{"formula": "Cs2Ge2O3", "sg": "R-3m", "xc": "DFT (r2SCAN)", "remark": "without LO-TO splitting", "highest-frequency Γ mode without LO–TO splitting [cm⁻¹]": 642}
{"formula": "LiCd2AlSe4", "sg": "I-4", "case": "at a pressure of 4 GPa", "xc": "DFT (PBEsol)", "remark": "without LO-TO splitting", "highest-frequency Γ mode without LO–TO splitting [cm⁻¹]": 436}
{"formula": "NbP2", "sg": "C2/m", "xc": "DFT (PBEsol)", "remark": "without LO-TO splitting", "highest-frequency Γ mode without LO–TO splitting [cm⁻¹]": 437}
{"formula": "In4N2PAs", "sg": "I-4", "xc": "PET-OMAD-S (machine-learned potential)", "remark": "without LO-TO splitting", "highest-frequency Γ mode without LO–TO splitting [cm⁻¹]": 513}
{"formula": "HfSnSe3Te", "sg": "P3m1", "xc": "r²SCAN+D3(BJ)", "remark": "without LO-TO splitting", "highest-frequency Γ mode without LO–TO splitting [cm⁻¹]": 254}
{"formula": "Nb6NiPt", "sg": "Pm-3", "xc": "hybrid DFT (HSE06)", "remark": "without LO-TO splitting", "highest-frequency Γ mode without LO–TO splitting [cm⁻¹]": 316}
{"formula": "RbBaSrO6Br", "sg": "R3m", "case": "using the RbBaSrO6I cell parameters", "xc": "DFT (r2SCAN)", "remark": "without LO-TO splitting", "highest-frequency Γ mode without LO–TO splitting [cm⁻¹]": 608}
{"formula": "InGaY4N6", "sg": "Cm", "xc": "DFT (r2SCAN)", "remark": "without LO-TO splitting", "highest-frequency Γ mode without LO–TO splitting [cm⁻¹]": 650}
{"formula": "ZrVGe", "sg": "P4/nmm", "xc": "DFT (PBEsol)", "remark": "without LO-TO splitting", "highest-frequency Γ mode without LO–TO splitting [cm⁻¹]": 312}
{"formula": "CuAu-ordered copper indium sulfide", "xc": "DFT (LDA)", "remark": "without LO-TO splitting", "highest-frequency Γ mode without LO–TO splitting [cm⁻¹]": 316, "expt.": "CuInS2 (I-42d): highest zone-centre phonon = 328 cm⁻¹ (infrared spectroscopy)"}
{"formula": "CdZrN2", "sg": "R-3m", "xc": "AM05", "remark": "without LO-TO splitting", "highest-frequency Γ mode without LO–TO splitting [cm⁻¹]": 583}
{"formula": "L1₂-ordered Pt3Ag", "case": "(001) plane strained biaxially by +2.4%, remaining dimensions unchanged", "xc": "hybrid DFT (HSE06)", "remark": "without LO-TO splitting", "highest-frequency Γ mode without LO–TO splitting [cm⁻¹]": 182}